Computed values

Formula	Space group	Case	experimental value	Method	Result
tetragonal spinel V2ZnO4	-	(100) in-plane biaxial strain of +1%	unstrained V2ZnO4 (I41/amd): ordered moment 0.65 μB (for V, 1.8 K, neutron powder diffraction)	HSE06	highest spin magnetic moment among all atomic sites 1.824 Bohr magnetons
InCo4Sc5	P4/mmm	-	-	HSE06	highest spin magnetic moment among all atomic sites 1.660 Bohr magnetons
CoCa3O	Pm-3m	up-up-down spin configuration	-	HSE06	highest spin magnetic moment among all atomic sites 2.148 Bohr magnetons
KMnVF6	P312	-3% biaxial strain in the (0001) plane, other dimensions held	-	LDA+U	highest spin magnetic moment among all atomic sites 4.642 Bohr magnetons
MnAgNaTe2	Cm	-	-	LDA	highest spin magnetic moment among all atomic sites 4.383 Bohr magnetons
GaCrSe3	P21/m	ferromagnetic	-	HSE06	highest spin magnetic moment among all atomic sites 3.170 Bohr magnetons
RhKF6	R-3	(10-10) in-plane biaxial strain of -1%	-	r²SCAN	highest spin magnetic moment among all atomic sites 1.258 Bohr magnetons; E_strain 0.624 meV atom⁻¹; average in-plane stress (tensile positive) -0.435 GPa
MnRbSb	P4/nmm	at the lattice parameters of RbMnBi	unstrained MnRbSb (P4/nmm): ordered moment 4.22 μB (for Mn, at 9.9 K, by neutron diffraction)	LDA	highest spin magnetic moment among all atomic sites 3.700 Bohr magnetons
VNi2PO7	Cm	up-up-down spin configuration	-	PBEsol+U	highest spin magnetic moment among all atomic sites 1.667 Bohr magnetons; energy measured from the state obtained with initially parallel spins 0.001 meV per Ni atom
Mg2MnN3	P-1	-	-	r²SCAN	highest spin magnetic moment among all atomic sites 1.404 Bohr magnetons
Ba2UCuO6	I4/m	-	-	PBEsol	highest spin magnetic moment among all atomic sites 0.554 Bohr magnetons
VNaCs2ClF5	I4mm	opposite spins on successive (101) layers	-	HSE06	highest spin magnetic moment among all atomic sites 1.866 Bohr magnetons
Cu3SrGe4O12	Im-3	(001) in-plane biaxial strain of -1%	-	PBEsol	highest spin magnetic moment among all atomic sites 0.611 Bohr magnetons; E_strain 3.093 meV atom⁻¹; average in-plane stress (tensile positive) -4.642 GPa
TiMnF6	Fm-3m	(111)-plane biaxial strain: -1.5%, cell clamped out of plane	-	HSE06	highest spin magnetic moment among all atomic sites 4.197 Bohr magnetons
PtVTiS6	Cm	(010) in-plane biaxial strain of -1%	-	HSE06+D3(BJ)	highest spin magnetic moment among all atomic sites 1.173 Bohr magnetons
VLuPO	Pmma	(100) in-plane biaxial strain of -1%	-	r²SCAN	highest spin magnetic moment among all atomic sites 2.037 Bohr magnetons; E_strain 2.776 meV atom⁻¹; average in-plane stress (tensile positive) -2.666 GPa